Calculated properties

In experiments on unstrained LaGdCuO4 (phase not stated), the optical gap is 1.8 eV (single crystal, in the basal plane, 290 K, charge-transfer gap, taken at optical conductivity peak, reflectivity). LaGdCuO4 (space group I4mm) (+0.75% biaxial strain in the (001) plane) was studied in DFT-PBE, where its calculated band gap E_g equals 0.00 eV.

Within GFN1-xTB (tight binding), SnSi3 (space group P-4m2) (uniaxial ε_[110] = +2.25%, ε_⊥ = 0) is found to have a strain energy E_s of 4.076 meV/atom and a uniaxial stress (tension positive) of 2.361 GPa.

Within rev-vdW-DF2, AlB3N4 (space group Pmm2) (pressurized to 1.5 GPa) (remark: doubtful) is found to have a conduction-band effective mass of 1.28 m_0.

Within PET-OMat-S (machine-learned potential), a two-dimensional structure of copper(II) telluride (isotropic in-plane strain of +1.5%) (remark: without LO-TO splitting) is found to have a top zone-centre optical mode of 186 cm^-1.

Within DFT-PBE, BaTi3O6 (space group P4/mmm) is found to have a magnetic moment per atom of 0.17 μB per atom.

Experimentally, BiB3O6 (monoclinic, C2) has a = 7.116, b = 4.993, c = 6.508 Å (crystal structure from earlier work, on the paper's own axes). Experimentally, unstrained BiB3O6 (α, C2) has a density of 5.033 g/cm³ (single crystal). alpha-BiBO (ε_biax = +1.5% in the (100) plane) was studied in DFT-PBE, where its unit cell dimension a equals 6.805 Å, its lattice parameter c equals 6.797 Å, its volumetric mass density equals 4.420 g/cm³, its average distance from each atom to its closest neighbor equals 1.458 Å, its minimum first-shell distance around B equals 1.344 Å and its distance from boron to the furthest atom in its first coordination sphere equals 1.508 Å.

Within DFT-PBEsol, TaBe12 (space group I4/mmm) is found to have an average volume per atom of 8.6 Å³/atom.

TiZrSiGe (space group Pm) (uniaxial ε_[010] = +1.6%, ε_⊥ = 0) was studied in DFT-r2SCAN, where its calculated band gap E_g equals 0.00 eV.

Sc5Y2N7 (space group R-3m) (on the lattice of Sc5In2N7) was studied in DFT-PBE, where its average distance from each atom to its closest neighbor equals 2.280 Å and its avg. NN distance at the Y site (6 neighbors) equals 2.357 Å.

Within revPBE, ruthenium metal (space group Fm-3m) is found to have a DOS near E_F (about ±0.2 eV) of 1.115 states/eV per atom and a mean Fermi speed of 6.640 10⁵ m/s.

Sn2ZnMgO6 (space group R3) was studied in SevenNet-l3i5 (machine-learned potential), where its average volume per atom equals 11.8 Å³/atom.

Within DFT-PBE, zinc metagermanate (space group Ibam) (constrained to the ZnSiO3 lattice) is found to have a conduction-band effective mass of 0.34 m_0.

ZrSi3O8 (space group Fmm2) (-2% axial strain in the [001] direction) was studied in DFT-PBE, where its strain energy E_s equals 1.942 meV/atom and its uniaxial stress (tension positive) equals -1.355 GPa.

Within DFT-PBE, CoCaGe2 (space group Immm) is found to have a unit cell dimension a of 4.278 Å, a unit cell dimension b of 8.726 Å and a lattice parameter c of 15.68 Å.

Within DFT (LDA), VTiCN (space group P4/mmm) (+2.4% shear strain between [001] and [110]) is found to have an average distance from each atom to its closest neighbor of 2.053 Å, a minimum first-shell distance around Ti of 2.053 Å and a distance from titanium to the furthest atom in its first coordination sphere of 2.081 Å.

Within DFT-r2SCAN, CaF2-type nickel disilicide is found to have a DOS near E_F (about ±0.2 eV) of 0.271 states/eV per atom and a mean Fermi speed of 6.660 10⁵ m/s.

Within PET-OMat-S (machine-learned potential), Li2IrOsO6 (space group R3) is found to have a c44 of 94.93 GPa.

Within PET-OMat-S (machine-learned potential), a two-dimensional structure of In2TeSe (isotropic in-plane strain of +1%) is found to have a strain energy E_s of 1.406 meV/atom and an avg. in-plane σ_2D (tension > 0) of 0.559 N/m.

In experiments on HfSiO4 (amorphous), the band gap is 6.0 eV. Within DFT-HSE06, HfSiO4 (space group Cmmm) is found to have a calculated band gap E_g of 3.56 eV.

Within DFT (LDA), HfNbIr2O8 (space group C2/m) (remark: doubtful: it includes the strain energy of another functional's geometry) is found to have an E_f of -2.24 eV per atom.

SrFePbBi (space group I4/mmm) was studied in DFT-PBEsol (remark: not the ground state), where its magnetic moment per atom equals 0.63 μB per atom.

Within DFT-r2SCAN, Nb5Ta3N8 (space group Pm) (pressurized to 8 GPa) is found to have a calculated band gap E_g of 0.00 eV.

Within DFT-PBEsol, β-tin(IV) nitride (space group P6_3/m) (remark: without LO-TO splitting) is found to have a top zone-centre optical mode of 758 cm^-1.

Within DFT-PBE, CrAuTe2 (space group P-3m1) ((11-20) biaxial strain, ε_∥ = +2%, ε_⊥ = 0) is found to have a magnetic moment per atom of 0.80 μB per atom.